DFT results

* scandium indium nitride (ScInN₂) in P4/mmm, (110)-oriented surface, t_film = 6.8 Å: PBEsol work function 3.90 eV
* SrSi₂ (strontium disilicide) in P4₃32: r²SCAN+rVV10 volume 23.1 Å³/atom; vs observed: volume = 23.04 Å³/atom (diffraction)
* MgZnSi2O6 in R3: rigid-ion Morse (force field) shear modulus (Hill average) 78.34 GPa, Young's modulus (Hill average) 207.1 GPa, elastic constant C11 369.2 GPa, elastic constant C12 159.9 GPa, elastic constant C13 82.16 GPa, elastic constant C33 364.0 GPa
* indium gallium aluminum arsenide (InGaAlAs₃) in Imm2: WC (remark: doubtful: it includes the strain energy of another functional's geometry) energy of formation -0.33 eV/atom
* BNbO₄ (110) in I4₁/amd, t_film = 4.4 Å: PBEsol (remark: doubtful: it includes the strain energy of another functional's geometry) surface energy 1.46 J/m2
* GeSb₂Se₄ in R3m: rev-vdW-DF2 volume 26.0 Å³/atom
* HfZr5 in P6/mmm: PBEsol volume 22.0 Å³/atom
* Ge₂Sn₃SiN₈ in Pm, C dopant on a N site (CN) (site 3 of 8), 12.5% C substitution: PBE net spin moment of the cell 1 μB, largest spin moment on one atom 0.377 μB
* α-CdSO4 in Pmn21, (100) surface, 6.5 Å film: LDA ionization energy 7.93 eV
* AgInS2 in Pna21, (010) surface, 12.3 Å film: PBEsol ionization energy 5.77 eV
* fcc iridium (001), t_film = 15.3 Å: PBE work function 5.57 eV; vs observed: work function = 5.67 eV (fcc, single crystal, (001) face)
* Heusler-type trimanganese silicide, neutral Mn vacancy (VMn) (next to 4 Mn and 4 Si), Mn-rich limit, 32-atom supercell: PBE (remark: doubtful) defect formation energy 1.26 eV